Computed values

Formula & Symmetry & Case & Method & Remark & Average volume per atom [Å^3/atom] & measured \\
\hline
Hf4ZnSn & C2/m & +3% biaxial strain parallel to (001) & PET-OMat-S (machine-learned potential) & - & 21.7 & - \\
SrAl2HfO6 & R32 & - & DFT (PBEsol) & - & 10.1 & - \\
NbW3S8 & Pmm2 & - & GFN1-xTB (tight binding) & - & 16.9 & - \\
ordered InP0.5As0.25Sb0.25 & P-4m2 & +1.5% biaxial strain parallel to (001) & DFT (PBEsol) & - & 28.6 & - \\
YScIn2N4 & Pmm2 & -0.8% uniaxial strain parallel to [100] & optB88-vdW & - & 13.2 & - \\
AlBNP & P-6m2 & - & PET-MAD-S 1.6+D3(BJ) (machine-learned potential) & - & 14.3 & - \\
Cu2CdWO4 & I4mm & at a pressure of 16 GPa & BLYP & doubtful & 11.9 & - \\
TaZn3 & Pm-3m & - & DFT (r2SCAN) & - & 14.7 & - \\
diamond cubic Si & Fd-3m & - & DFT-LDA & - & 19.8 & volume = 20.02 Å³/atom (diffraction) \\
BAl3As4 & P-4m2 & - & PET-OMAD-S (machine-learned potential) & - & 20.4 & - \\
Ba3PbF8 & Pm-3m & - & DFT (PBE) & - & 19.6 & - \\
Cu6SnMoS8 & Pm & -0.5% biaxial strain parallel to (001) & DFT (PBEsol) & - & 18.3 & - \\
WVSe4 & Cmmm & - & MACE-MPA-0 (machine-learned potential) & - & 21.7 & - \\
GaAl2BN4 & Aem2 & - & PET-OMat-S (machine-learned potential) & - & 9.6 & - \\
SnSi2 & Imm2 & - & GFN1-xTB (tight binding) & - & 25.0 & - \\
GePbCSn & P3m1 & - & DFT (r2SCAN) & - & 22.9 & - \\
Al3PAs2 & P3m1 & - & DFT (PBEsol) & - & 22.1 & - \\
Na2MgC2O6 & R-3 & at 5 GPa & DFT (r2SCAN) & - & 9.8 & Na2MgC2O6 (R-3) at ambient pressure: volume = 10.54 Å³/atom (diffraction) \\
Pd14Ni6Bi6Sb & R-3 & - & DFT (PBE) & - & 17.0 & - \\
orthorhombic BaTiO3 & - & +1.5% uniaxial strain parallel to [100] & DFT (PBE) & - & 13.4 & unstrained BaTiO3 (Amm2): volume = 12.87 Å³/atom (diffraction) \\
AlTiGeN & P-6m2 & at a pressure of 6 GPa & DFT-LDA & - & 14.0 & - \\
TiTa2Nb2N5 & R3m & at a pressure of 12 GPa & PET-OMAD-S (machine-learned potential) & - & 9.9 & - \\
NbWS4 & Cmmm & - & DFT (PBE) & - & 19.5 & - \\
Al3Nb3N8 & Pm & - & SevenNet-l3i5 (machine-learned potential) & - & 13.7 & - \\
TaVS5 & C2/m & - & DFT (PBEsol) & - & 30.8 & - \\
AlB2-type NbB2 & - & - & DFT-LDA & - & 9.0 & - \\
RbCa2AsSe & I-4m2 & - & DFT (PBE) & - & 41.1 & - \\
B2 CoGa & Pm-3m & - & DFT (r2SCAN) & - & 11.5 & volume = 11.92 Å³/atom (diffraction) \\
LaZn2 & P6/mmm & at 3 GPa & DFT (PBEsol) & - & 20.4 & LaZn2 (Imma) at ambient pressure: volume = 23.00 Å³/atom (diffraction) \\
Au2P3 & C2/m & -1.6% uniaxial strain parallel to [010] & vdW-DF-cx & - & 18.9 & unstrained Au2P3 (C2/m): volume = 18.77 Å³/atom (diffraction) \\
BiPO4 & Cmcm & at 12 GPa & DFT (PBEsol) & - & 12.0 & BiPO4 (P21/m) at ambient pressure: volume = 13.44 Å³/atom (diffraction) \\
ordered W0.75Mo0.25S0.5Te1.5 & Pm & +2% biaxial strain parallel to (001) & PBE+D3(BJ) & - & 23.4 & - \\